- cubic Co<sub>4</sub>IrTa in No. 216, +1.5% (001) biaxial strain, out-of-plane dimension fixed: DFT (LDA) (remark: doubtful) magneto-crystalline anisotropy energy per atom (positive values indicate an easy axis) 0.038 meV/atom, magnetocrystalline anisotropy constant K (K > 0 for an easy axis) 0.521 MJ/m³, orbital part of the moment on the most strongly magnetic element 0.046 μ_B, strain energy 9.860 meV/atom, mean biaxial stress (tension positive) 8.915 GPa
- Zr2OsCo in R-3m, +3% biaxial strain in the (110) plane: PBEsol+DMFT (remark: not the ground state) largest paramagnetic-state d-shell local moment at long times 0.736 μ_B, maximum instantaneous local moment of a d shell 1.555 μ_B, mass enhancement m*/m 2.042
- Cs2PdS2 in Cmc21, -1.2% biaxial strain in the (100) plane: PET-OMat-S (machine-learned potential) cell volume per atom 30.3 Å3/atom
- tetragonal Al<sub>3</sub>AsN<sub>2</sub> in No. 119, under biaxial strain of +0.75% in the (001) plane: PET-OMAD-S (machine-learned potential) (remark: without LO-TO splitting) maximum zone-center phonon frequency (no LO-TO splitting) 598 cm-1
- Cs4Ag2PAs in Amm2, -0.8% biaxial strain in the (100) plane: DFT (LDA) calculated min. direct gap 0.899 eV
- tetragonal CdHgS<sub>8</sub>Si<sub>2</sub>Tl<sub>4</sub> in No. 111: vdW-DF-cx average electron effective mass 0.42 m_e
- monoclinic Ba<sub>2</sub>Bi<sub>2</sub>O<sub>7</sub> in No. 12, under biaxial strain of -3.6% in the (010) plane: DFT-r2SCAN maximum distance from Ba to its first-shell neighbors 2.774 Å, lattice strain perpendicular to the (010) planes 4.501 %
- orthorhombic MoO<sub>3</sub> in No. 63, under biaxial strain of -1.6% in the (100) plane: TASK calculated energy gap 0.57 eV [observed: unstrained MoO3 (orthorhombic alpha-MoO3, Pnma): band gap = 3.2 eV]